Simulation summary

We ran SevenNet-l3i5 (machine-learned potential) on TaRuCu₄ (F4̄3m, No. 216) and found that its volume is 13 Å³/atom.

We ran PBEsol on V₂WGe₂ (P4/mbm, No. 127) and found that its formation energy is -0.1 eV/atom.

When VNiGa (P6₃/mmc, No. 194) is calculated with r²SCAN, the lattice constant a is 4.118 Å, the lattice constant c is 5.107 Å, the density is 7.942 g/cm³ and the mean distance to the nearest neighbour is 2.436 Å.

We ran PBEsol on Ta₄RuCo₇ (P2/m, No. 10) (-1.2% biaxial strain in the (001) plane) and found that its longest distance from Co to its first shell of neighbours is 2.851 Å and its strain normal to the (001) plane is 1.174 %.

When Ni₃Co₄Ga (P4/mmm, No. 123) is calculated with r²SCAN (remark: doubtful: it includes the strain energy of another functional's geometry), the formation energy is -0.1 eV/atom.

We ran HSE06 on BaCoF₆ (R3̄m, No. 166) and found that its formation energy is -2.7 eV/atom.

As measured, SiS2 (I-42d) at ambient pressure has a volume of 21.34 Å³/atom (diffraction). When HP3-silicon disulfide (at 1.5 GPa) is calculated with MS1, the volume is 22 Å³/atom.

We ran r²SCAN on KTiSe₂ (C2/c, No. 15) (on the lattice of RbTiSe2) and found that its largest spin moment on one atom is 0.879 μB.

We ran HSE06 on Sn₈S₄SeTe₃ (C2/m, No. 12) (+2% uniaxial strain along [001]) and found that its computed band gap is 0.0 eV.

We ran MS2 on CaLa₂ZrO₆ (R3̄, No. 148) and found that its formation energy is -3.5 eV/atom.

We ran MS1 on LiCa4TaNb2O12 (I4/mmm) and found that its mean electron effective mass is 0.77 m_e.

We ran SCAN+rVV10 on titanium trisulfide (P2₁/m, No. 11) (+4.5% shear strain between [010] and [001]) and found that its energy relative to the unstrained cell is 1.515 meV/atom and its shear stress is 1.108 GPa.